Simulation summary

1. Bi2Mg2SrO8 (R-3): B1WC calculated band gap Eg 2.19 eV
2. ordered InAs0.4Sb0.6 (R3m): r2SCAN mean density of states in a window of roughly ±0.2 eV centred on EF 0.033 states/eV per atom
3. GaPbInF6 (P312), on the lattice of InCdGaF6: HSE06 energy at which optical absorption first reaches 10 per micrometre 4.131 eV, reflectance at 589 nm 7.747 %, refractive index at 589 nm 1.771, k at 589 nm 0.000, refractive index at 193 nm 1.756, k at 193 nm 0.653
4. Ga2Ni2LaMg (P-3m1): vdW-DF-C09 ΔHf -0.45 eV/atom
5. PuRb2O2Cl4 (C2/m): optB88-vdW+U+SOC largest local magnetic moment (spin contribution) 1.793 μB, largest single-atom μ_orb (magnitude) 2.262 μB
6. HfZr4C4As (I4/mmm): N12 average volume per atom 13.8 Å3/atom
7. Ga4GeSb2Te (Cm): HSE06 calculated band gap Eg 0.29 eV
8. PbPd7P2 (I4/mmm), +1.2% biaxial strain in the (001) plane: r2SCAN average volume per atom 16.1 Å3/atom
9. In2PdMg5 (I4/mmm), +1% biaxial strain in the (001) plane: r2SCAN strain perpendicular to the (001) plane -0.900 %
10. ZnCN2 (P63/mmc): HSE06 me* 0.48 m0
11. Ag3NiBa2Si2 (P3m1), at 2 GPa: r2SCAN mean density of states in a window of roughly ±0.2 eV centred on EF 0.414 states/eV per atom
12. In5Pd (P4/mmm), +1.5% uniaxial strain along [110], other dimensions held: optB88-vdW mean density of states in a window of roughly ±0.2 eV centred on EF 0.378 states/eV per atom
13. ordered Hf0.5Ti0.5TaSeTe3 (P1): r²SCAN+D3(BJ) crystallographic density Dx 7.819 g cm⁻³, avg. NN distance rNN 2.688 angstrom, unit cell dimension a 7.439 angstrom, b 7.444 angstrom, length of lattice vector c 7.633 angstrom, ⟨d⟩ from the Ta site to its 6 NNs 2.735 angstrom
14. Sr2AgAuBi2 (P-4m2), +1% uniaxial strain along [100]: r2SCAN length of lattice vector c 7.137 angstrom, crystallographic density Dx 8.135 g cm⁻³, avg. NN distance rNN 3.074 angstrom, d_min(Sr–first shell) 3.073 angstrom, maximum distance from Sr to its first-shell neighbors 3.125 angstrom, average transverse strain -0.324 %
15. MoV2Se6 (P-6m2): MACE-MPA-0 (machine-learned potential) (remark: doubtful: it includes the strain energy of another functional's geometry) ΔHf -0.69 eV/atom
16. B1 YN, +1.6% biaxial strain in the (110) plane: MACE-MPA-0+D3(BJ) (machine-learned potential) average volume per atom 14.9 Å3/atom; vs measured: unstrained YN (Fm-3m): volume = 14.65 Å³/atom (diffraction)